How well do first-principles methods describe tetragonal double perovskite Sr2GaSbO6?

Lattice constant c. Calculations give 8.116 Å with DFT (PBE), 7.961 Å with r2SCAN meta-GGA and 8.008 Å with DFT (PBEsol). Experiment gives 7.9 Å (B-site ordered tetragonal double perovskite, 300 K, laboratory powder XRD).

Lattice constant a. Calculations give 5.526 Å with DFT (PBEsol), 5.535 Å with r2SCAN meta-GGA and 5.595 Å with DFT (PBE). In the lab it is 7.88 Å (tetragonal) and 5.54 Å (B-site ordered tetragonal double perovskite, 300 K, laboratory powder XRD).

Band gap. Calculations give 3.14 eV with mBJ, 3.24 eV with HSE06 hybrid DFT, 3.96 eV with PBE0, 3.54 eV with HSEsol, 2.34 eV with r2SCAN+rVV10, 2.25 eV with r2SCAN meta-GGA, 1.56 eV with DFT (PBEsol), 3.84 eV with G₀W₀@r2SCAN, 2.25 eV with r2SCAN+U, 1.35 eV with DFT (PBE), 3.85 eV with G0W0 with spin-orbit coupling, 4.65 eV with DSH+SOC, 2.66 eV with HSE06@PBE and 1.50 eV with DFT-LDA. Experiment gives 3.83 eV (B-site ordered tetragonal double perovskite, powder, 300 K, diffuse reflectance).

Density. Calculations give 6.32 g/cm³ with HSE06 hybrid DFT, 6.36 g/cm³ with r2SCAN+rVV10, 6.18 g/cm³ with rev-vdW-DF2, 6.48 g/cm³ with HSEsol, 6.36 g/cm³ with r2SCANh, 6.282 g/cm³ with DFT (PBEsol), 6.3 g/cm³ with r2SCAN meta-GGA, 6.049 g/cm³ with DFT (PBE) and 6.3 g/cm³ with r2SCAN+U. Experiment gives 6.22 g/cm³ (tetragonal).